Computed values

According to r²SCAN, In5PAs4 [I-4m2] has a calculated smallest direct gap of 0.251 eV. According to PBE+D3, a (100)-oriented Mg2SnSiN4 surface [I-4] (slab thickness = 4.7 Å) has a calculated smallest direct gap of 0.874 eV. At the GGA-PBE level, AgPS3 [C2/m] shows a calculated smallest direct gap of 1.685 eV. At the HSE06+D3(BJ) level, a freestanding sheet of 2H β-GaSe (2L) shows a calculated smallest direct gap of 2.426 eV. In experiments on bulk GaSe (P63/mmc), the smallest direct gap is 1.97 eV (powder, diffuse reflectance). At the HSE06@PBE level, a (11-20)-oriented CuPt-ordered Ga2PAs surface [R3m] (slab thickness = 9.8 Å) shows a calculated smallest direct gap of 1.810 eV. When GaP0.5As0.5 (alloy, F-43m) is measured, the smallest direct gap is 2.04 eV (polycrystal, 1e+17 carriers per cm³, 300 K, electroreflectance). According to HSE06@PBE, a (010)-oriented Cd3SSeTe surface [Imm2] (slab thickness = 11.1 Å) has a calculated smallest direct gap of 1.713 eV. According to HSE06@PBE, MgZn3S2Se2 [P3m1] has a calculated smallest direct gap of 2.441 eV. According to GGA-PBEsol, SiGe2N4 [P2_1/m] has a calculated smallest direct gap of 2.935 eV. At the HSE level, rock salt PbS shows a calculated smallest direct gap of 0.792 eV. Measurements on PbS (Fm-3m) find a smallest direct gap of 0.41 eV (rocksalt, 300 K). At the r²SCAN level, the (100) surface of zirconium titanium oxide ZrTiO4 [I-4m2] (slab thickness = 7.8 Å) shows a calculated smallest direct gap of 3.708 eV. Measurements on bulk ZrTiO4 (alloy, Pbcn) find a band gap of 3.65 eV (diffuse reflectance at room temperature). According to HSE06@PBE, the (001) surface of AlAs [Pa-3] (13.9 Å film) has a calculated smallest direct gap of 1.734 eV. When bulk AlAs (zincblende, F-43m) is measured, the smallest direct gap is 3.14 eV (300 K, transmission). At the HSE06@PBE level, Al3PAs2 [I-4m2] shows a calculated smallest direct gap of 2.506 eV.